Calculated properties

rVV10 gives VSn2PtSe8 (space group P3m1) (+1.6% uniaxial strain along [0001]) a V/N of 25 Å³/atom.
In experiments on C18H12 (C2/c) at ambient pressure, the optical gap is 3.3 eV (20 K, transmission EELS). HSE06+D3 predicts that C<sub>18</sub>H<sub>12</sub> (space group C2/c) (under 2 GPa pressure) has a calculated energy band gap of 3.0 eV.
rVV10 gives C<sub>6</sub>H<sub>12</sub>N<sub>3</sub>OP (space group R3m) (under 8 GPa pressure) a calculated min. direct gap of 4.026 eV.
PET-OMAD-S (machine-learned potential) predicts that BaLa2MgS5 (space group I4/mcm) (-2% uniaxial strain along [110]) has a V/N of 24 Å³/atom.
r2SCAN predicts that Cs2CdF4 (space group I4/mmm) has an isotropic shear modulus μ (Hill approximation) of 14.90 GPa, a Hill-averaged Young's modulus of 39.63 GPa, an elastic stiffness c11 of 73.82 GPa, an elastic stiffness c12 of 22.03 GPa, an elastic stiffness c13 of 23.48 GPa and an elastic stiffness c33 of 64.56 GPa.
GFN1-xTB (tight binding) predicts that Nb<sub>8</sub>Cr (space group I4/mmm) has a V/N of 18 Å³/atom.
optB86b-vdW predicts that C<sub>20</sub>H<sub>28</sub>Br<sub>2</sub>O<sub>4</sub> (space group P2<sub>1</sub>/c) (under 4 GPa pressure) has a calculated min. direct gap of 3.580 eV.
r2SCAN predicts that Fe<sub>4</sub>Ir<sub>2</sub>GaSn (space group P-4m2) (lattice fixed to that of Fe<sub>4</sub>Ir<sub>2</sub>GaGe) has a density of states within about 0.2 eV of the Fermi energy of 0.566 states/eV per atom, a spin polarisation of the electronic states near the Fermi level of -34.48 %, an isotropic shear modulus μ (Hill approximation) of 59.59 GPa, a Hill-averaged Young's modulus of 165.6 GPa, an elastic stiffness c11 of 395.1 GPa and an elastic stiffness c12 of 106.0 GPa.